First-principles data

crystal	space group	measured	functional	remark	volume per atom [Å^3/atom]
PbSe₅Sn₄	No. 139	-	r²SCAN	-	27.7
Fe₂Ni	No. 164	-	EAM (force field)	-	11.0
ordered In₀.₅Ga₀.₅Bi	No. 137	-	GGA-PBE	-	29.1
GeN₂OSi	No. 8	-	GGA-PBE	-	13.1
ZnSiCl6	R-3	-	PET-OMat-S (machine-learned potential)	-	21.5
AgF₂Li	No. 194	-	GGA-PBEsol	-	10.7
rocksalt lead selenide	-	volume 28.67 Å³/atom (298 K, diffraction)	r²SCAN	-	29.5
rhombohedral indium oxide	-	volume 12.61 Å³/atom (diffraction)	r²SCAN	-	12.8
ordered In₀.₂₅Ga₀.₂₅Al₀.₅P₀.₇₅As₀.₂₅	No. 6	-	GGA-PBEsol	-	22.1
potassium niobate	No. 221	KNbO3 (P4mm): volume 12.98 Å³/atom (diffraction)	PET-MAD-S 1.6 (machine-learned potential)	-	12.8
C₈Nb₅W₃	No. 139	-	PET-OMat-S (machine-learned potential)	-	11.1
Bi6Te5Se	P3m1	-	LDA	-	32.3
Ba₂O₆PbSn	No. 225	-	GGA-PBEsol	-	14.8
ordered Cd₀.₅Hg₀.₅S₀.₇₅Se₀.₂₅	No. 25	-	LDA	-	25.4
ordered PbGe₀.₅Sn₀.₅	No. 25	-	PET-OMAD-S (machine-learned potential)	-	34.7
ordered Ta₀.₅Nb₀.₅Al₃	No. 12	-	PET-OMat-S (machine-learned potential)	-	16.0
Zr2AlN	P63/mmc	-	PET-OMAD-S (machine-learned potential)	-	16.1
Ag2PdSn	Pmn21	-	PET-MAD-S 1.6 (machine-learned potential)	-	17.7
HfN₃NbZr	No. 44	-	PET-OMAD-S (machine-learned potential)	-	11.2
CdO₇Si₂Sr₂	No. 113	-	SevenNet-l3i5 (machine-learned potential)	-	15.4
InGa2Al2P2As3	Pm	-	GGA-PBEsol	-	22.7
Na3LiB4O8	P1	-	GGA-PBEsol	-	12.2
NbSSe	No. 160	-	PBE+D3(BJ)	-	19.7
Ag₂BaS₄Ti	No. 23	-	LDA	-	22.0
CoCuN₄Sr₄	No. 12	-	GGA-PBEsol	-	17.6
ZrSiO4	I41/amd	volume 10.91 Å³/atom (diffraction)	GGA-PBEsol	-	10.9
AsBr₂Pb₂Rb	No. 187	-	r2SCAN+rVV10	-	32.9
NiSi2P3	Imm2	-	GGA-PBEsol	-	17.1
InGa2Sb3	Cm	-	GGA-PBE	doubtful: it relaxed to a cell whose proportions differ from the given one's by over 8%	32.1
hexagonal cesium magnesium chloride	No. 194	-	GGA-PBE	-	30.0
Co₃IrRu₂	No. 164	-	PET-OMat-S (machine-learned potential)	-	12.7
GeSi₄Sn	No. 8	-	r²SCAN	-	24.5